First-principles data

InGa2PAs2 (space group P3m1), +2% uniaxial strain along [11-20] by GGA-PBE => a-axis lattice constant 4.109 Å, c-axis lattice parameter 10.09 Å, volumetric mass density 4.833 g cm⁻³, mean NN distance 2.495 Å, minimum first-shell distance around In 2.579 Å, longest In–neighbour distance in the first coordination sphere 2.603 Å
A15 Nb₃Ir by GGA-PBEsol => a-axis lattice constant 5.107 Å, volumetric mass density 11.74 g cm⁻³, mean NN distance 2.629 Å [observed: a = 5.135 Å (experimental value quoted from ICSD 640833), density = 11.52 g/cm³]
LaMn4P4 (space group I4/m) by GGA-PBE => a-axis lattice constant 7.840 Å, c-axis lattice parameter 4.149 Å
Co₂NBr (space group #156) by GGA-PBEsol (remark: doubtful) => a-axis lattice constant 3.205 Å, c-axis lattice parameter 6.008 Å, volumetric mass density 6.580 g cm⁻³, mean NN distance 1.950 Å
SrNiBO4 (space group Ccc2) by PBE+U => a-axis lattice constant 8.918 Å, b 15.98 Å, c-axis lattice parameter 5.938 Å
zinc metasilicate (space group #72) by GGA-PBE => a-axis lattice constant 9.470 Å, b 11.01 Å, c-axis lattice parameter 5.532 Å, volumetric mass density 3.257 g cm⁻³, mean NN distance 1.702 Å [observed: ZnSiO3 (ilmenite, R-3): density = 5.253 g/cm³ (X-ray density, powder X-ray diffraction)]
HfBiCl, two-dimensional crystal by GGA-PBE => a-axis lattice constant 3.353 Å, mean NN distance 2.794 Å, thickness excluding van der Waals radii 4.243 Å, minimum first-shell distance around Hf 2.616 Å, longest Hf–neighbour distance in the first coordination sphere 2.616 Å
Na16Eu6C (space group Im-3m) by PBE+U => a-axis lattice constant 12.03 Å
ordered Sc₀.₅In₀.₅N (space group #123), +0.75% [001] uniaxial strain by GGA-PBEsol => a-axis lattice constant 3.207 Å, c-axis lattice parameter 4.635 Å, volumetric mass density 6.541 g cm⁻³, mean NN distance 2.268 Å, minimum first-shell distance around In 2.268 Å, longest In–neighbour distance in the first coordination sphere 2.317 Å
LiMn₃Fe₂O₈ (space group #160), under an applied pressure of 3 GPa by GGA-PBEsol => a-axis lattice constant 5.696 Å, c-axis lattice parameter 13.89 Å, volumetric mass density 5.251 g cm⁻³, mean NN distance 1.899 Å, minimum first-shell distance around O 1.886 Å, longest O–neighbour distance in the first coordination sphere 1.945 Å
Hf4S5Te3 (space group Pm) by PBE+D3(BJ) => a-axis lattice constant 6.392 Å, b 3.703 Å, c-axis lattice parameter 12.51 Å, volumetric mass density 7.058 g cm⁻³, mean NN distance 2.611 Å, angle between the a and c axes of the conventional cell 92.42 deg
TiTaAl₂ (space group #47) by GGA-PBEsol => a-axis lattice constant 2.813 Å, b 4.071 Å, c-axis lattice parameter 5.601 Å, volumetric mass density 7.321 g cm⁻³, mean NN distance 2.791 Å, minimum first-shell distance around Al 2.781 Å
Au₄SnSb (space group #146) by r²SCAN => a-axis lattice constant 5.559 Å, c-axis lattice parameter 14.01 Å, volumetric mass density 13.66 g cm⁻³, mean NN distance 2.861 Å, minimum first-shell distance around Sb 2.846 Å
ordered Mg₀.₇₅Zn₀.₂₅O (space group #12), +1% (001) biaxial strain by GGA-PBE => a-axis lattice constant 10.11 Å, b 3.052 Å, c-axis lattice parameter 5.201 Å, volumetric mass density 4.257 g cm⁻³, mean NN distance 2.115 Å, minimum first-shell distance around Mg 2.106 Å
AgCu₃Ni₂Sn₂ (space group #38), under an applied pressure of 8 GPa by GGA-PBE => a-axis lattice constant 4.324 Å, b 5.580 Å, c-axis lattice parameter 9.265 Å, volumetric mass density 9.706 g cm⁻³, mean NN distance 2.600 Å, minimum first-shell distance around Cu 2.545 Å
HfTaO₄ (space group #166) by GGA-PBE => a-axis lattice constant 3.548 Å, c-axis lattice parameter 17.64 Å, volumetric mass density 10.97 g cm⁻³, mean NN distance 2.178 Å, shortest interatomic distance involving Ta 2.173 Å
TiReS₄ (space group #187), under an applied pressure of 6 GPa by r²SCAN+rVV10 => a-axis lattice constant 3.227 Å, c-axis lattice parameter 11.24 Å, volumetric mass density 5.932 g cm⁻³, mean NN distance 2.386 Å, average distance from the Ti site to its 6 nearest neighbors 2.395 Å
MoCrO6 (space group Pm) by PBE+D3(BJ) (remark: doubtful) => a-axis lattice constant 4.244 Å
Ni3Zn3Ge2 (space group Pm), +1.5% biaxial strain in the (001) plane by GGA-PBEsol => a-axis lattice constant 4.499 Å, b 4.267 Å, c-axis lattice parameter 5.268 Å, volumetric mass density 8.496 g cm⁻³, mean NN distance 2.517 Å, minimum first-shell distance around Ni 2.513 Å
Pb₂SnTiO₆ (space group #160), -1.6% [0001] uniaxial strain by GGA-PBE => a-axis lattice constant 5.754 Å, c-axis lattice parameter 13.96 Å, volumetric mass density 8.423 g cm⁻³, mean NN distance 2.084 Å, minimum first-shell distance around Sn 2.033 Å, longest Sn–neighbour distance in the first coordination sphere 2.128 Å
Nb2CN (space group Pmm2), -2% biaxial strain in the (100) plane by GGA-PBE => a-axis lattice constant 2.887 Å, b 2.954 Å, c-axis lattice parameter 5.099 Å, volumetric mass density 8.087 g cm⁻³, mean NN distance 2.225 Å, minimum first-shell distance around N 2.231 Å
L12 LaSn3 (space group Pm-3m) by GGA-PBE => a-axis lattice constant 4.815 Å, volumetric mass density 7.366 g cm⁻³, mean NN distance 3.404 Å [observed: a = 4.782 Å (ordered Cu3Au type)]
In8Se5S3 (space group Pm) by PBE+D3(BJ) => a-axis lattice constant 6.880 Å, b 3.975 Å, c-axis lattice parameter 16.62 Å, volumetric mass density 5.150 g cm⁻³, mean NN distance 2.592 Å, angle between the a and c axes of the conventional cell 90.28 deg
MgEuTl (space group #62) by PBE+U => a-axis lattice constant 8.183 Å, b 4.985 Å, c-axis lattice parameter 8.910 Å